crystal & symmetry & system & observed & theory & remark & result \\
\hline
MgAgAs-type TiPtGe & - & - & - & HSE06 & - & lattice thermal conductivity along a at 300 K by the Boltzmann equation in HSE06 30.16 W/(m K); lattice thermal conductivity along b at 300 K by the Boltzmann equation in HSE06 30.16 W/(m K); lattice thermal conductivity along c at 300 K by the Boltzmann equation in HSE06 30.16 W/(m K); free path beyond which half of the heat is carried at 300 K by the Boltzmann equation in HSE06 145.7 nm; mean lattice thermal conductivity with one isotope of each element at 300 K by the Boltzmann equation in HSE06 31.32 W/(m K); share of the heat-carrying phonons' scattering that is by four-phonon collisions at 300 K by the Boltzmann equation in HSE06 2.6 % \\
CaCuGe2(100) surface & Cmcm, orthorhombic & - & - & r2SCAN & - & work function 3.71 eV \\
Ti5Te4 & I4/m, tetragonal & no spin & Ti5Te4 (I4/m): volume 21.65 Å³/atom (diffraction) & r2SCAN+rVV10 & - & volume 21.3 Å³ per atom \\
Fe2GeO5 & P-1, triclinic & - & - & r2SCAN+U & - & bulk modulus 143 GPa \\
Th2HfB6C3 & P6/mmm, hexagonal & - & - & Eliashberg theory (on r2SCAN's linear response, with PBEsol's spin-orbit correction) & - & Sommerfeld coefficient γ in r2SCAN, with any correction for spin-orbit coupling 10.38 mJ/(mol K²); superconducting temperature by anisotropic Eliashberg theory in r2SCAN, with any correction for spin-orbit coupling 0.5 K; electron-phonon coupling λ 0.39; superconducting temperature by isotropic Eliashberg theory in r2SCAN, with any correction for spin-orbit coupling 0.4 K; London penetration depth without defects in r2SCAN, with any correction for spin-orbit coupling 69 nm; coherence length without defects in r2SCAN, with any correction for spin-orbit coupling 1020 nm \\
Ba6ThO8 & Fm-3m, cubic & - & - & r2SCAN & - & density 5.93 g/cm³; energy above competing phases 32 meV/atom; cohesive energy 5.75 eV/atom \\
Ba3MgTa2O9 & P-3m1, trigonal & - & - & HSE06 & - & theoretical band gap 4.88 eV \\
ordered Hg0.5Zn0.5O & R-3m, rhombohedral & - & - & HSE06 & - & complexity factor of the electrons in HSE06 1.1; electron mass in HSE06, in the lightest direction 0.23 mₑ; electron mass in HSE06, in the heaviest direction 0.55 mₑ; assured complexity factor of the electrons in HSE06 1.1; assured density-of-states mass of the electrons in HSE06 0.40 mₑ; least vertical distance from the electrons' band to the next, near its edge, in HSE06, up to 5 eV 4.15 eV \\
LaNi4Zn8 & I4/mmm, tetragonal & - & - & r2SCAN & - & phonon-limited resistivity at 300 K along the best direction in r2SCAN 21.55 μΩ cm \\
SiTeS & P21/c & (100) surface & - & r2SCAN & - & surface energy 0.03 J/m² \\
Ba2Si5N8 & Pmn21 & - & band gap 4.43 eV (orthorhombic, powder, diffuse reflection spectroscopy) & an optimally tuned hybrid with spin-orbit coupling & - & theoretical band gap 4.67 eV \\
CrCoSi & Pnma, orthorhombic & - & - & r2SCAN+DMFT at 600 K with a fixed double counting & - & daylight transmittance of a metal's 10 nm film by DMFT 26 %; paramagnet's gap in DMFT's optics 0.0 eV; weight of the conductivity under 0.5 eV by DMFT, as a share of the bands' 89 %; absorption coefficient at 5000 nm by DMFT 17.9 per μm; reflectance at 5000 nm by DMFT 76 %; solar absorptance of a flat surface by DMFT 43.7 % \\
Ca2Ti3O8 & C2/m, monoclinic & - & - & r2SCAN & - & lattice thermal conductivity in its best direction at 300 K by the Boltzmann equation in r2SCAN 3.33 W/(m K) \\
Sc3PtAl3Ge2 & P-62m, hexagonal & - & - & r2SCAN & - & shear modulus 73 GPa; Young's modulus 181 GPa \\
Sc3IrB7 & Cmcm, orthorhombic & - & - & r2SCAN & - & shear modulus 185 GPa; Young's modulus 428 GPa \\
Pt5Se4 & I4/m, tetragonal & - & Pt5Se4 (P21/c): volume 18.35 Å³/atom (diffraction) & r2SCAN & - & volume 20.7 Å³ per atom \\
CsGdSiS4 & P212121 & - & - & r2SCAN & with a line 94% as strong at 542 cm⁻¹ & strongest infrared line 498 cm⁻¹ \\
Ge2Te3 & C2 & - & - & vdW-DF-cx & - & net magnetic moment 0.00 μB per atom \\
Cu2SiTe3 & Cc & - & - & r2SCAN & - & theoretical band gap 0.41 eV \\
zinc-blende GaP & F-43m, cubic & - & formation enthalpy -24.4 kcal/mol (sphalerite, 298 K, dissociation pressure) & r2SCANh & - & formation energy -0.55 eV per atom \\
Sr4Ti5Si4O22 & C2/m & - & - & r2SCANh & - & theoretical band gap 3.33 eV \\
PbSiTe2 & Pm & - & - & r2SCAN+rVV10 & - & lattice thermal conductivity in its best direction at 300 K by the Boltzmann equation in r2SCAN 2.19 W/(m K) \\
tetragonal HfO2 & - & - & HfO2 (phase not stated): density 10.108 g/cm³ (X-ray diffraction), cohesive energy 7.815 eV per atom (heats of formation) & r2SCAN+rVV10 & - & density 10.61 g/cm³; energy above competing phases 41 meV/atom; cohesive energy 7.95 eV/atom \\
Nd2O2S & P-3m1 & - & - & DD-r2SCANH & 4f levels left out & excess of the least direct gap over the band gap by DD-r2SCANH 0.57 eV \\